{"compound": "Cu2AgInTiSe4", "space_group": "P-42m", "method": "DFT-r2SCAN", "average volume per atom [Å³/atom]": 25.3}
{"compound": "Ni5Hg", "space_group": "Cmmm", "method": "SevenNet-0 (machine-learned potential)", "average volume per atom [Å³/atom]": 12.4}
{"compound": "Si₂GeN₄", "space_group": "P2₁/m", "method": "DFT-r2SCAN", "average volume per atom [Å³/atom]": 11.0}
{"compound": "KTiS₂", "space_group": "R3̄m", "method": "DFT-r2SCAN", "average volume per atom [Å³/atom]": 20.5}
{"compound": "Ag₂RhBr₆", "space_group": "P3̄1m", "method": "r²SCAN+D3(BJ)", "average volume per atom [Å³/atom]": 26.6}
{"compound": "Mg₂GeO₄", "space_group": "Fddd", "method": "r²SCAN+D3(BJ)-ATM", "average volume per atom [Å³/atom]": 11.0, "observed": "Mg2GeO4 (Fd-3m): volume 10.01 Å³/atom (diffraction)"}
{"compound": "Fr₂ZnCdSbAs", "space_group": "Cm", "method": "DFT-PBEsol", "average volume per atom [Å³/atom]": 35.7}
{"compound": "Pd5PtCu4", "space_group": "P2/m", "method": "DFT-HSE06", "average volume per atom [Å³/atom]": 13.9}
{"compound": "LaY₂Li₂Ag", "space_group": "I4mm", "method": "DFT-r2SCAN", "average volume per atom [Å³/atom]": 26.1}
{"compound": "CaPt₃Ga₂", "space_group": "P6/mmm", "method": "SevenNet-0 (machine-learned potential)", "average volume per atom [Å³/atom]": 18.4}
{"compound": "SnGe₂ZnO₄", "space_group": "Pm", "method": "r²SCAN+rVV10", "average volume per atom [Å³/atom]": 15.7}
{"compound": "CaSnZnCdO₄", "space_group": "Pm", "method": "DFT (LDA)", "average volume per atom [Å³/atom]": 15.6}
{"compound": "Ra₄TeSH₄", "space_group": "Cmmm", "method": "DFT-r2SCAN", "average volume per atom [Å³/atom]": 27.6}
{"compound": "TiSnS4", "space_group": "P21/c", "method": "PET-MAD-S 1.6 (machine-learned potential)", "average volume per atom [Å³/atom]": 19.4}
{"compound": "Fe₃Co₅", "space_group": "P3m1", "method": "PET-OMat-S (machine-learned potential)", "average volume per atom [Å³/atom]": 10.7}
{"compound": "Nb₂WSi₃Ge₃", "space_group": "C2", "method": "mBEEF", "average volume per atom [Å³/atom]": 14.6}
{"compound": "HfSe₄", "space_group": "P4/mcc", "method": "PET-OMAD-S (machine-learned potential)", "average volume per atom [Å³/atom]": 23.6}
{"compound": "Be2Hg8Se6TeS3", "space_group": "C2", "method": "DFT-PBEsol", "average volume per atom [Å³/atom]": 25.7}
{"compound": "SrHg₂InBi", "space_group": "C2/m", "method": "PET-OMAD-S (machine-learned potential)", "average volume per atom [Å³/atom]": 28.3}
{"compound": "Li₂MgCdAs₂", "space_group": "P4̄m2", "method": "DFT (LDA)", "average volume per atom [Å³/atom]": 19.2}
{"compound": "CoRu₃Cu₃", "space_group": "Imm2", "method": "DFT-r2SCAN", "average volume per atom [Å³/atom]": 12.6}
{"compound": "CoAgAl2", "space_group": "Fm-3m", "method": "EAM (force field)", "average volume per atom [Å³/atom]": 15.8}
{"compound": "Cd5SSe4", "space_group": "I-4m2", "method": "DFT-PBEsol", "average volume per atom [Å³/atom]": 27.4}
{"compound": "SnGe₃Se₈", "space_group": "C2", "method": "MACE-MPA-0 (machine-learned potential)", "average volume per atom [Å³/atom]": 29.9}